Compound & Symmetry & System & Functional & Remark & Result & measured \\
\hline
tetragonal ordered AlAs$_{0.8}$Sb$_{0.2}$ & I$\bar{4}$m2, no. 119 & -0.5% strain applied along the [001] axis & MS1 & - & theoretical direct band gap 1.627 eV & - \\
SrCo3Al2 & P6/mmm & - & HSE06 & doubtful & maximum zone-centre phonon frequency ω$_{max}$ of the modelled cell 355.3 cm⁻¹ & - \\
NiNb2O6 & C2/m & - & r²SCAN & without LO-TO splitting & ω$_{max}$(Γ) 853 cm⁻¹ & NiNb2O6 (columbite, orthorhombic, Pbcn): highest zone-centre phonon = 882 cm⁻¹ (powder, 300 K, micro-Raman) \\
Ca2La2CuAgP4 & Cm & - & r²SCAN & doubtful & average electron effective mass 0.60 m_e & - \\
rhombohedral PtTe & R$\bar{3}$m, no. 166 & -1.2% strain applied along the [1$\bar{1}$00] axis & r2SCAN+D3(BJ) & - & mean strain normal to the load axis 0.466 % & - \\
B7P2Bi3Sb2 & R3m & at 2.5 GPa & SevenNet-l3i5 (machine-learned potential) & - & cell volume per atom 17.0 Å^3/atom & - \\
Li3Sb & Fm-3m & - & HSE06 & - & theoretical electronic band gap 1.20 eV & band gap = 1.25 eV (β) \\
Heusler TiNi$_{2}$Sn & - & - & MACE-MPA-0 (machine-learned potential) & - & lowest zone-centre optic mode frequency (negative when imaginary) 101.5 cm⁻¹ & - \\
orthorhombic TiVGaAl & Pmmm, no. 47 & - & GGA-PBEsol & without LO-TO splitting & ω$_{max}$(Γ) 343 cm⁻¹ & - \\
orthorhombic Rb$_{2}$PdF$_{2}$Br$_{2}$ & Pmm2, no. 25 & - & PET-MAD-S 1.6 (machine-learned potential) & - & cell volume per atom 27.2 Å^3/atom & - \\
ScAlO3 & R32 & - & DD-PBE0 & - & theoretical direct band gap 7.327 eV & - \\
tetragonal Al$_{4}$NSb$_{3}$ & I$\bar{4}$2m, no. 121 & +3% strain applied along the [110] axis & r2SCAN-L & - & theoretical electronic band gap 0.17 eV & - \\
rhombohedral Hf$_{2}$NiGa$_{3}$ & R$\bar{3}$m, no. 166 & - & HSE06 & - & B$_{0}$ 141 GPa & - \\
Zr2WV3 & R-3m & - & GGA-PBEsol & without LO-TO splitting & ω$_{max}$(Γ) 305 cm⁻¹ & - \\
monoclinic Cu$_{2}$CoIrS$_{4}$ & Pm, no. 6 & - & N12 & doubtful & directionally averaged hole effective mass (harmonic mean) 1.062 m_e; ΔE$_{mix}$ vs. P21/m CuIrS$_{2}$ and P21/m CuCoS$_{2}$ 12.08 meV atom⁻¹ & - \\
A15 Zr3Au & Pm-3n & - & PET-OMAD-S (machine-learned potential) & - & polycrystalline longitudinal elastic wave velocity v$_{l}$ 4.533 km s⁻¹; transverse elastic wave velocity in the polycrystal 2.500 km s⁻¹; Θ$_{D}$ (elastic) 304.6 K & - \\
4H-Ge & P63/mmc & +1.2% biaxial strain in the (11-20) plane & r²SCAN & without LO-TO splitting & ω$_{max}$(Γ) 291 cm⁻¹ & unstrained Ge (diamond cubic, Fd-3m): highest zone-centre phonon = 300.5 cm⁻¹ (300 K, micro-Raman spectroscopy) \\
tetragonal BaAl$_{2}$PtSi & I4mm, no. 107 & in the BaMg$_{2}$PtSi lattice & optB86b-vdW & - & electronic density of states near the Fermi level (within about 0.2 eV) 0.461 states/eV per atom & - \\
trigonal VSTe & P3m1, no. 156 & - & rVV10 & without LO-TO splitting & ω$_{max}$(Γ) 302 cm⁻¹ & - \\
YSc4AlN6 & P-3m1 & - & GGA-PBEsol & - & shear modulus (VRH average) 144.2 GPa; Young's modulus (Voigt–Reuss–Hill average) 351.2 GPa; elastic constant C$_{11}$ 399.1 GPa; elastic constant C$_{12}$ 119.5 GPa; elastic constant C$_{13}$ 98.85 GPa; elastic constant C$_{33}$ 435.1 GPa & - \\
rhombohedral MnZrF$_{6}$ & R$\bar{3}$, no. 148 & - & r²SCAN & - & magnetic moment per atom 0.62 μB/atom & - \\
orthorhombic AgCNSe & Pnnm, no. 58 & - & r²SCAN & - & directionally averaged hole effective mass (harmonic mean) 0.696 m_e & - \\
monoclinic Pb$_{2}$Ti$_{3}$O$_{8}$ & C2/m, no. 12 & - & GGA-PBEsol & - & B$_{0}$ 95 GPa & - \\
hexagonal WPt$_{5}$ & P$\bar{6}$2m, no. 189 & pressurized to 3 GPa & HSE06 & - & electronic density of states near the Fermi level (within about 0.2 eV) 0.791 states/eV per atom & - \\